compound, symmetry, system, method, remark, volume per atom [Å^3/atom], experiment
MgCa4Te5, "R-3m, No. 166", -, r²SCAN, -, 31, -
Mg3ZnO4, Pmmm, -1.2% biaxial strain in the (001) plane, rigid-ion Morse (force field), -, 9, -
vanadium disulfide (VS2), "R-3m, No. 166", +0.8% (0001) biaxial strain, rVV10, -, 18, -
MgIn2, "C2/m, No. 12", -, GGA-PBEsol, -, 24, -
In2AuNi, "P4/mmm, No. 123", external pressure of 10 GPa, r²SCAN, -, 16, -
Zn5CdS6, "R3m, No. 160", -, vdW-DF2, -, 23, -
Ga6NP4As, "R3, No. 146", -, GGA-PBEsol, -, 19, -
Cu4Ni2Sn3Sb3, R32, +1% biaxial strain in the (11-20) plane, HSE, -, 18, -
TiCu2Al, Fm-3m, -, DFT-LDA, -, 13, volume 13.66 Å³/atom (diffraction)
Bi3AsS6, "R3m, No. 160", -, r2SCAN+D3(BJ), -, 25, -
CaAs2S4, R-3m, -, BEEF-vdW, -, 23, -
HgZnS2, Pna21, +2% biaxial strain in the (001) plane, optB88-vdW, -, 24, -
LaN2, C2/c, -, HISS+SOC, -, 15, -
OsNbLiSi, "F-43m, No. 216", -, DFT-LDA, -, 14, -
Ag2BeGeTe3Se, "P1, No. 1", -, GGA-PBEsol, -, 26, -
AgBrCl, P21/m, +1% uniaxial strain along [010], r2SCAN+D3(BJ), -, 26, -
GaTi4SiN2, "P-6m2, No. 187", -, PET-OMat-S (machine-learned potential), -, 13, -
Zn2HgCdTe4, "P3m1, No. 156", -, PET-OMat-S (machine-learned potential), -, 33, -
Hf3Se4Te2, C2/m, -, optPBE-vdW, -, 29, -
NbHfSi4C6, "Cm, No. 8", -, r²SCAN, -, 12, -
ordered CdS0.2Se0.8, "R3m, No. 160", -, DFT-LDA, -, 27, -
Cd5ZnMgTe7, "Cm, No. 8", external pressure of 1 GPa, r²SCAN, -, 33, -
NiAs-type CuSn, -, +1% (0001) biaxial strain, GGA-PBEsol, -, 19, unstrained CuSn (P63/mmc): volume 19.33 Å³/atom (diffraction)
Au2RhTa, "P4/mmm, No. 123", -, PET-OMAD-S (machine-learned potential), doubtful: it relaxed to a cell whose proportions differ from the given one's by over 8%, 16, -
K4SeSO6, "P3m1, No. 156", -, r2SCAN+D3(BJ), -, 18, -
MgBaO2, "P3_121, No. 152", -, vdW-DF3-opt1, -, 17, -
Si3C, "P-3m1, No. 164", +1% axial strain in the [11-20] direction, GGA-PBEsol, -, 15, -
NiHfP, "P6_3/mmc, No. 194", -, PET-OMat-S (machine-learned potential), -, 15, -
KRbCdFCl3, Imm2, -, GGA-PBEsol, -, 26, -
Al2GaInP4, "P-42m, No. 111", +0.8% axial strain in the [001] direction, PET-OMAD-S (machine-learned potential), -, 22, -
Lu2YLa3Se3S3, "Cm, No. 8", -, PET-OMAD-S (machine-learned potential), -, 23, -
Hf3La, "P-6m2, No. 187", -, vdW-DF2, -, 27, -